PdTl2As4Se8 (P-1) by DFT-HSE06 => computed Eg 1.35 eV
Al2Ca3Si2Te2 (R-3m), temperature: 300 by Boltzmann equation in PET-MAD, on a structure that the potential relaxed and DFT didn't => average lattice thermal conductivity at 300 K from the Boltzmann transport equation with a machine-learned potential 4.42 W m-1 K-1, highest principal lattice thermal conductivity at 300 K from the Peierls–Boltzmann equation with a machine-learned force field 4.94 W m-1 K-1, phonon thermal conductivity κph in the direction where it is lowest, from the Boltzmann equation with an ML potential at 300 K 3.38 W m-1 K-1, max-to-min anisotropy ratio of the phonon thermal conductivity at 300 K from BTE calculations with a machine-learned force field 1.46, κL,avg (300 K, isotopically pure, BTE, MLIP) 4.53 W m-1 K-1, average phonon linewidth-to-frequency ratio at 300 K from the Boltzmann transport equation with a machine-learned interatomic potential 1.07 %
Au2SbAsTe2 (Cc) by r²SCAN+rVV10 => E_form -0.08 eV per atom
PbIn3Ni4Zr4Li3 (R3m) by DFT-HSE06 => computed Eg 0.69 eV
GaHgCsSe3 (C2/c) by DFT-r2SCAN => ρ_calc 5.60 g/cc, formation energy with respect to competing phases 11 meV per atom, cohesive energy of the solid 2.79 eV per atom
Be5SeS4 (I-4m2) by a fit to the RPA's screening (on r²SCAN's bands) => range-separation parameter μ 1.31 Å⁻¹
Al2GaF7 (Pmc21) by DFT-HSE06 => computed Eg 1.63 eV
strontium yttrium oxide (Pnma) by DFT-r2SCAN => phononic thermal conductivity κph parallel to the crystallographic a axis at 300 K from the BTE at the r2SCAN level 3.11 W m-1 K-1, κL along b at 300 K (r2SCAN, phonon BTE) 7.19 W m-1 K-1, r2SCAN BTE lattice thermal conductivity along c at 300 K 2.93 W m-1 K-1, phonon mean-free-path at a normalised accumulated thermal conductivity of 0.5 at 300 K (Peierls–Boltzmann equation, r²SCAN) 19.0 nm, average LTC at 300 K excluding isotope scattering, from r2SCAN Boltzmann transport calculations 4.42 W m-1 K-1, relative weight of four-phonon processes in the scattering of heat-conducting phonons at 300 K (r2SCAN Boltzmann transport) 10.8 % [measured: thermal conductivity = 7.6 W/(m K) (polycrystal, 300 K, 98.8% dense, laser flash), thermal conductivity = 7.6 W/(m K) (polycrystal, 99% dense, 300 K, laser flash with DSC heat capacity)]
As5Te4 (P-3m1) by DFT-r2SCAN => spin polarization of the current (negative for minority spin) 0.00 %, smallest unscreened plasma frequency for any polarisation direction 5.24 eV, max. eigenvalue of the ωp tensor 6.60 eV, resistivity × mean free path (ρλ) 13.4 10⁻¹⁶ Ω m², minimum ρλ over the transport axes 12.1 10⁻¹⁶ Ω m², ρ × λ (worst-case axis) 17.0 10⁻¹⁶ Ω m²
GaI (Fm-3m) by r²SCAN+D4 => mean atomic volume 34.7 Å³ per atom
In6As4S3 (R3), temperature: 300, grain: 50 by Boltzmann equation in PET-MAD, on a structure that the potential relaxed and DFT didn't => average lattice thermal conductivity at 300 K from the Boltzmann transport equation with a machine-learned potential 6.83 W m-1 K-1, highest principal lattice thermal conductivity at 300 K from the Peierls–Boltzmann equation with a machine-learned force field 7.20 W m-1 K-1, phonon thermal conductivity κph in the direction where it is lowest, from the Boltzmann equation with an ML potential at 300 K 6.10 W m-1 K-1, max-to-min anisotropy ratio of the phonon thermal conductivity at 300 K from BTE calculations with a machine-learned force field 1.18, κL,avg (300 K, isotopically pure, BTE, MLIP) 6.84 W m-1 K-1, average phonon linewidth-to-frequency ratio at 300 K from the Boltzmann transport equation with a machine-learned interatomic potential 1.27 %
MnTi3B8 (P6/mmm) by DFT-r2SCAN => mean atomic volume 8.3 Å³ per atom